{"formula": "monoclinic CoP2", "sg": "P21/c", "xc": "rev-vdW-DF2", "cell volume per atom [Å3/atom]": 13.0}
{"formula": "Li2CdGeS4", "sg": "Pmn21", "case": "on the r2SCAN structure", "xc": "r²SCAN with spin-orbit coupling", "calculated minimum direct band gap [eV]": 2.82, "lab value": "band gap 3.1 eV"}
{"formula": "zircon-type YVO4", "case": "structure relaxed at the r²SCAN level", "xc": "LC-ωPBE", "calculated band-gap energy [eV]": 9.96, "lab value": "band gap 3.7 eV (phosphor host, Eu activated)"}
{"formula": "YAu2", "sg": "I4/mmm", "xc": "optB86b-vdW", "unit cell dimension a [Å]": 3.711, "lattice parameter c [Å]": 8.999, "lab value": "a = 3.691, c = 8.959 Å (MoSi2 type)"}
{"formula": "mullite-type PbAlO(BO3)", "xc": "BEEF-vdW", "cell volume per atom [Å3/atom]": 12.1, "lab value": "volume 11.33 Å³/atom (diffraction)"}
{"formula": "A15 V3Ga", "sg": "Pm-3n", "xc": "DFT (PBEsol)", "ΔE_f [eV atom⁻¹]": -0.20}
{"formula": "orthorhombic PdSe2", "sg": "Pbca", "xc": "revTPSS", "calculated band-gap energy [eV]": 0.00, "lab value": "band gap 0.4 eV (powder, resistivity)"}
{"formula": "hexagonal perovskite Ba5Nb4O15", "xc": "r2SCAN meta-GGA", "calculated band-gap energy [eV]": 3.18, "lab value": "band gap 3.8 eV"}
{"formula": "NbCo3", "sg": "P63mc", "xc": "r²SCAN0", "Nb spin moment [μB]": 0.41, "Co spin moment [μB]": 2.22}
{"formula": "cubic SrGeO3", "sg": "Pm-3m", "xc": "HSEsol", "static relative permittivity": 19.1, "lab value": "static permittivity 100 (perovskite, approximate, powdered compact, capacitance at 100 kHz, decompressed high-pressure phase, far-IR reflectivity and capacitance)"}
{"formula": "Cr3Ir", "sg": "Pm-3n", "xc": "r²SCAN0", "unit cell dimension a [Å]": 4.905, "lab value": "a = 4.668 Å (A15)"}
{"formula": "brannerite-type MgV2O6", "xc": "LAK", "cell volume per atom [Å3/atom]": 11.6, "lab value": "volume 11.28 Å³/atom (diffraction)"}
{"formula": "monoclinic SnGeS3", "sg": "P21/c", "case": "using the r2SCAN-rVV10 relaxed structure", "xc": "CAM-B3LYP", "calculated minimum direct band gap [eV]": 4.97, "lab value": "band gap 2.23 eV"}
{"formula": "orthorhombic CsSmCdSe3", "sg": "Cmcm", "xc": "vdW-DF3-opt2", "unit cell dimension a [Å]": 4.301, "length of lattice vector b [Å]": 15.736, "lattice parameter c [Å]": 11.180, "lab value": "a = 4.3, b = 15.779, c = 11.201 Å (153 K, diffraction, on the paper's own axes)"}
{"formula": "triclinic K2Au2SnS4", "sg": "P-1", "xc": "r²SCAN+D4", "unit cell dimension a [Å]": 7.292, "length of lattice vector b [Å]": 8.189, "lattice parameter c [Å]": 9.100, "α [°]": 72.32, "beta [°]": 82.60, "angle between the a and b axes [°]": 68.83}
{"formula": "L12 FePd3", "sg": "Pm-3m", "xc": "optB86b-vdW", "unit cell dimension a [Å]": 3.857, "lab value": "a = 3.851 Å (cP4, L1_2 type)"}